Be2 Cl1 N2 Y1 in P6̄m2 by mBJ (remark: doubtful) -> hole mass (harmonic mean over directions) 1.311 m_e
TiSiO4 in R-3m by DFT (PBE) -> hole mass (harmonic mean over directions) 1.162 m_e
rutile-type zirconia by SevenNet-l3i5 (machine-learned potential) -> energy relative to the P21/c structure 56.41 meV/atom
rutile-type CaBr2 in P42/mnm, -2% uniaxial strain along [110] by DFT (PBEsol) -> lattice constant a 6.661 Å, lattice constant c 4.382 Å, density 3.415 g/cm³, mean distance to the nearest neighbour 2.854 Å, shortest distance from Ca to its first shell of neighbours 2.836 Å, longest distance from Ca to its first shell of neighbours 2.881 Å; vs expt.: unstrained CaBr2 (Pnnm): density = 3.35 g/cm³ (298 K)
LaPtSn intermetallic in F4̄3m by DFT-LDA -> density of states within about 0.2 eV of the Fermi level 1.865 states/eV per atom, mean Fermi velocity 1.693 10⁵ m/s
Al1 In2 P2 Sb1 in Imm2, +0.75% isotropic strain within the (100) plane by HSE06@PBE -> theoretical band gap 0.83 eV
phosphorus trioxide in Fd3̄m by r²SCAN+D3(BJ) -> density 2.220 g/cm³, mean distance to the nearest neighbour 1.651 Å, lattice constant a 10.96 Å, mean distance from the P site to its 3 nearest neighbours 1.651 Å; vs expt.: P2O3 (P21/m): density = 2.135 g/cm³ (294 K, dilatometry)
S5 Se1 Sn2 V1 in P3m1, uniaxially strained by -2.4% along [11̄00] by rev-vdW-DF2 -> density of states within about 0.2 eV of the Fermi level 0.217 states/eV per atom, spin polarisation near the Fermi level 89.92 %, largest spin moment on one atom 1.153 μB, energy relative to the unstrained cell 4.372 meV/atom, uniaxial stress, positive in tension -2.661 GPa
Mo1 Nb1 Se2 Te2 in P6̄m2, pressure: 1.5 GPa by PBE+D3(BJ) -> lattice constant a 3.369 Å, lattice constant c 13.25 Å, density 7.678 g/cm³, mean distance to the nearest neighbour 2.660 Å, shortest distance from Mo to its first shell of neighbours 2.545 Å, longest distance from Mo to its first shell of neighbours 2.545 Å
Ni₂CoInBi intermetallic in P3m1 by DFT (PBEsol) -> density of states within about 0.2 eV of the Fermi level 1.328 states/eV per atom, spin polarisation near the Fermi level -64.33 %, largest spin moment on one atom 1.425 μB
zirconium cobalt germanide (Zr₄Co₇Ge₆) in Im3̄m, uniaxially strained by +1% along [001] by DFT-LDA -> density of states within about 0.4 eV of the Fermi level 0.561 states/eV per atom
Al2 In4 N3 Sb3 in P3m1 by PET-OMat-S (machine-learned potential) -> shear modulus (Hill average) 11.56 GPa, Young's modulus (Hill average) 32.38 GPa, elastic constant C11 62.58 GPa, elastic constant C12 39.08 GPa, elastic constant C13 57.92 GPa, elastic constant C33 101.9 GPa
H1 O2 Ta1 in P4₂/mmc, pressure: 4.5 GPa by HSE06@PBE -> theoretical band gap 3.07 eV
Ge1 Mg2 O6 Zr1 in R3 by SevenNet-0 (machine-learned potential) -> volume 11.0 Å³/atom
WMoSe6 in P4/mmm by DFT-LDA (remark: doubtful: it includes the strain energy of another functional's geometry) -> formation energy 0.25 eV/atom
rock-salt YN in Fm-3m by PET-MAD-S 1.6 (machine-learned potential) -> volume 14.8 Å³/atom; vs expt.: volume = 14.65 Å³/atom (diffraction)